DFT results

ZrSn$_{3}$TeSe$_{7}$ (space group Pm)
functional: rVV10
mean nearest-neighbour (NN) distance of selenium for a coordination number of 3: 2.789 Å
mean nearest-neighbour (NN) distance of tellurium for a coordination number of 3: 2.985 Å

Ti$_{2}$MoC$_{2}$Si (space group P$\bar{6}$m2)
functional: PET-MAD-S 1.6 (machine-learned potential)
modulus of rigidity (Hill average): 113.4 GPa
VRH Young's modulus: 283.3 GPa
second-order elastic constant C$_{11}$: 318.1 GPa
second-order elastic constant C$_{12}$: 116.2 GPa
second-order elastic constant C$_{13}$: 134.9 GPa
second-order elastic constant C$_{33}$: 286.4 GPa

K$_{2}$TlPO$_{4}$ (space group Imm2)
functional: DFT-PBEsol
remark: doubtful
m$_{e}$*: 1.09 mₑ

defect zinc-blende Si$_{3}$P$_{4}$
functional: vdW-DF
remark: doubtful
orientationally averaged effective hole mass (harmonic average): 0.368 mₑ

ZrO2 (space group Pca21), +1% biaxial strain in the (010) plane
functional: DFT-HSE06
calculated direct band gap: 5.585 eV
experimental value: unstrained ZrO2 (monoclinic, P21/c): smallest direct gap = 5.3 eV (electron energy loss spectroscopy)

RbKLiAs (space group P2$_{1}$/m)
functional: DFT-r2SCAN
ΔE$_{f}$: -0.6 eV/atom

Mo$_{2}$Si (space group I4/mmm)
functional: r2SCAN-L
near-Fermi-level density of states (DOS, window half-width ≈ 0.2 eV): 0.705 states/eV per atom
average v$_{F}$: 4.096 10⁵ m/s

GaIn$_{4}$P$_{2}$As$_{3}$ (space group Imm2)
functional: DFT-r2SCAN
average volume per atom: 26 Å^3/atom

ordered Ge$_{0.5}$Si$_{0.5}$O$_{2}$ (space group I4$_{1}$md), -2% uniaxial strain along [110]
functional: DFT-PBEsol
E$_{strained}$ − E$_{unstrained}$: 2.448 meV atom⁻¹
σ$_{uniaxial}$ (tensile > 0): -4.539 GPa

ZrVNiSi3 (space group Amm2)
functional: DFT-r2SCAN
near-Fermi-level density of states (DOS, window half-width ≈ 0.2 eV): 0.676 states/eV per atom

TiPtPdZn (space group I-4m2)
functional: PET-OMat-S (machine-learned potential)
modulus of rigidity (Hill average): 68.39 GPa
VRH Young's modulus: 181.7 GPa
second-order elastic constant C$_{11}$: 219.8 GPa
second-order elastic constant C$_{12}$: 159.7 GPa
second-order elastic constant C$_{13}$: 143.4 GPa
second-order elastic constant C$_{33}$: 259.6 GPa

Sc$_{3}$SiTeSe (space group Imm2)
functional: HISS
near-Fermi-level density of states (DOS, window half-width ≈ 0.4 eV): 0.290 states/eV per atom
mixing energy relative to Sc$_{3}$SiSe$_{2}$ and Sc$_{3}$SiTe$_{2}$ in the Immm structure: 22.72 meV atom⁻¹

Cs2Zn2AsSb (space group P-6m2)
functional: GAM
K$_{0}$: 20 GPa

W$_{2}$NbVTe$_{8}$ (space group Imm2)
functional: r2SCAN+rVV10
near-Fermi-level density of states (DOS, window half-width ≈ 0.4 eV): 0.233 states/eV per atom
spin polarisation of the electronic states near the Fermi level: -16.38 %
largest on-site spin moment: 1.571 μ_B
mixing energy relative to WVTe$_{4}$ and WNbTe$_{4}$ in the P$\bar{6}$m2 structure: -3.855 meV atom⁻¹

ordered AlAs$_{0.4}$P$_{0.6}$ (space group R3m)
functional: DFT-PBEsol
calculated energy band gap: 1.2 eV

CaSnAs$_{2}$O$_{8}$ (space group C2/m)
functional: DFT-HSE06
density: 4.376 g cm⁻³
average nearest-neighbor distance ⟨d$_{NN}$⟩: 1.755 Å
lattice parameter a: 8.250 Å
b-axis lattice constant: 5.532 Å
unit-cell parameter c: 7.261 Å
conventional-cell β: 90.60 °

Cd3HgSe4 (space group I-42m)
functional: DFT-HSE06
density: 6.087 g cm⁻³
average nearest-neighbor distance ⟨d$_{NN}$⟩: 2.662 Å
lattice parameter a: 6.152 Å
unit-cell parameter c: 12.31 Å
average Hg-site bond length (4 nearest neighbors): 2.676 Å

ordered Mo$_{0.5}$W$_{0.5}$O$_{3}$ (space group Pma2)
functional: HISS
average volume per atom: 14 Å^3/atom

Mg$_{2}$ZnO$_{3}$ (space group Immm), at 2 GPa
functional: DFT-r2SCAN
calculated direct band gap: 4.466 eV

CuScSe$_{2}$ (space group I$\bar{4}$2d)
functional: PET-OMat-S (machine-learned potential)
min. optical phonon freq. at Γ (imag. as negative): 49.07 cm^-1

WMoSi$_{2}$C$_{4}$ (space group P3m1), +1% uniaxial strain along [0001]
functional: DFT-r2SCAN
min. optical phonon freq. at Γ (imag. as negative): 77.97 cm^-1

BeHgMg2S4 (space group R3m)
functional: DFT-HSE06
min. optical phonon freq. at Γ (imag. as negative): 32.77 cm^-1

HfNiSi (space group I4/mmm)
functional: MACE-MPA-0 (machine-learned potential)
modulus of rigidity (Hill average): 85.35 GPa
VRH Young's modulus: 216.7 GPa
second-order elastic constant C$_{11}$: 216.8 GPa
second-order elastic constant C$_{12}$: 111.7 GPa
second-order elastic constant C$_{13}$: 121.7 GPa
second-order elastic constant C$_{33}$: 281.2 GPa

Cu$_{4}$Zr$_{2}$Se$_{3}$S$_{3}$ (space group Cm)
functional: PET-MAD-S 1.6 (machine-learned potential)
average volume per atom: 20 Å^3/atom

MgCdZn$_{4}$Se$_{2}$Te$_{4}$ (space group C222)
functional: optB86b-vdW
remark: doubtful: it includes the strain energy of another functional's geometry
ΔE$_{f}$: -0.5 eV/atom

CdPtNiZn (space group I$\bar{4}$m2)
functional: DFT-PBEsol
elastic-constant Debye temperature T$_{D}$: 264.2 K

Ti$_{2}$TaCN$_{2}$ (space group Imm2)
functional: DFT-PBEsol
bulk resistivity at room temperature: 16 μΩ-cm

Sr$_{4}$Zn$_{2}$SbAsBi$_{2}$ (space group Cm)
functional: DFT-r2SCAN
orientationally averaged effective hole mass (harmonic average): 0.148 mₑ
highest Γ-point phonon frequency of the simulation cell: 218.8 cm^-1

In$_{6}$PN$_{4}$Sb (space group P3m1)
functional: PET-MAD-S 1.6 (machine-learned potential)
min. optical phonon freq. at Γ (imag. as negative): 18.13 cm^-1

BeZnSe$_{2}$ (space group Pna2$_{1}$)
functional: DFT-HSE06
calculated energy band gap: 3.7 eV

CsCl$_{2}$ (space group I4/mmm), -1.5% uniaxial strain along [100]
functional: DFT-PBEsol
remark: without LO-TO splitting
highest phonon wavenumber at q = 0 (without LO–TO splitting): 345 cm^-1

Ca$_{8}$LiPd$_{3}$ (space group P422)
functional: MACE-MPA-0 (machine-learned potential)
average volume per atom: 30 Å^3/atom